First-principles data

| Crystal | Symmetry | System | experimental value | Theory | Remark | Result |
|---|---|---|---|---|---|---|
| Sb2SSeTe | R3m | sheet, 3 layers | - | HSE06@PBE | - | calculated VBM–CBM gap 0.61 eV |
| ordered CdS0.5Se0.5 | Pmc2_1, no. 26 | - | - | DFT (PBEsol) | - | lattice parameter a 4.217 Å; lattice parameter b 7.305 Å; lattice constant c 6.875 Å; mass per unit volume 5.266 g/cm³; mean nearest-neighbor separation 2.555 Å; minimum nearest-neighbour distance 2.528 Å |
| Ge2S5Sc2 | P-3m1, no. 164 | nanosheet, 2-layer slab | - | rev-vdW-DF2 | - | electron affinity 5.20 eV |
| BaGaLiP2(100) surface | I-4m2, no. 119 | 7.9 Å thick film | - | DFT (PBE) | - | E_vac − E_VBM 3.79 eV |
| ordered In0.5Ga0.25Al0.25N | P3m1, no. 156 | - | - | HSE06@PBE | - | calculated smallest direct gap 1.546 eV |
| thallium lead iodide | Cmcm, no. 63 | V_I^{0} defect (site 2 of 2), 30-atom host supercell | - | AM05 | - | net μ_spin per cell 1 μ_B; maximum atom-resolved spin moment 0.143 μ_B |
| antiferrodistortive strontium titanate(100) surface | - | 8.3 Å thick film | SrTiO3 (cubic perovskite, Pm-3m): ionisation energy 7.5 eV ((001) face, photoelectron spectroscopy) | HSE03 | - | E_vac − E_VBM 6.94 eV |
| rock-salt scandium nitride(001) surface | - | 8.9 Å thick film | - | DFT (PBEsol) | - | mean nearest-neighbor separation 2.175 Å; height difference between the highest and lowest nuclei in the film 6.609 Å; minimum nearest-neighbour distance 2.165 Å |
| ordered Zr0.5Hf0.5Si(010) surface | P2_1/m, no. 11 | 7.5 Å thick film | - | DFT (PBEsol) | - | average DOS within approximately ±0.2 eV of the Fermi level 0.463 states/eV per atom |
| GeSiW | Cmcm, no. 63 | - | - | vdW-DF-cx | - | average DOS within approximately ±0.4 eV of the Fermi level 0.197 states/eV per atom |
| NaYSeS | Cm | - | - | r2SCAN meta-GGA | doubtful | electron effective mass 0.54 m₀ |
| GaIn2Sb3(100) surface | Imm2, no. 44 | 4.5 Å thick film | - | DFT (PBEsol) | - | E_vac − E_VBM 4.82 eV |
| AuCuNi4Sn2 | R-3m, no. 166 | - | - | r2SCAN meta-GGA | - | average DOS within approximately ±0.4 eV of the Fermi level 0.516 states/eV per atom |
| ordered Ga0.5Al0.5As0.75Sb0.25 | Pmm2, no. 25 | - | - | PET-OMAD-S (machine-learned potential) | - | polycrystalline shear modulus in the Voigt-Reuss-Hill approximation 34.52 GPa; E_Hill 87.03 GPa; isotropic Poisson ratio (VRH) 0.261; empirical Vickers hardness estimate 5.213 GPa; v_L (polycrystal) 4.800 km s⁻¹; transverse wave speed c_T in a polycrystalline solid 2.731 km s⁻¹ |
| Al2GaSb3(100) surface | Imm2, no. 44 | 4.4 Å thick film | - | DFT (PBEsol) | - | calculated VBM–CBM gap 1.28 eV |
| AgP2BiS6 | - | Si substituting for P (site 1 of 2) in a sheet, 1 in 6 | - | HSE06 hybrid DFT | doubtful | E_vac − E_VBM 6.80 eV |
| Ag2O4SnZn | C2/m, no. 12 | - | - | DFT (PBE) | doubtful: the gap is so narrow that the bands may be inverted | hole effective mass m_h* harmonically averaged over directions 1.043 m₀ |
| ordered NiSb0.5As0.5(11-20) surface | P-6m2, no. 187 | 7.5 Å thick film | - | r2SCAN meta-GGA | - | calculated VBM–CBM gap 0.00 eV |
| Ni3Sn4 | C2/m, no. 12 | - | volume 17.86 Å³/atom (diffraction) | DFT-LDA | - | average volume per atom 17.0 Å3/atom |
| ordered Mg0.5Zn0.5Se | P6_3mc, no. 186 | - | - | HSE06@PBE | - | calculated smallest direct gap 2.491 eV |
| ordered Sn0.5Ge0.5Se0.5Te0.5 | R3m, no. 160 | - | - | DFT-LDA | - | calculated maximum bandgap in the neighbourhood of the Fermi energy 0.439 eV; calculated highest occupied to lowest unoccupied eigenvalue gap 0.439 eV |
| manganese selenide | P-3m1, no. 164 | - | - | revTPSS | - | maximum atom-resolved spin moment 3.970 μ_B |
| ordered Zn0.25Cd0.75O | P-43m, no. 215 | - | - | HSE06 hybrid DFT | doubtful: it includes the strain energy of another functional's geometry | E_mix (ref. ZnO and CdO, both F-43m) 17.04 meV per atom |
| polar orthorhombic zirconia | - | - | volume 11.28 Å³/atom (diffraction) | SevenNet-l3i5+D3(BJ) (machine-learned potential) | - | average volume per atom 11.6 Å3/atom |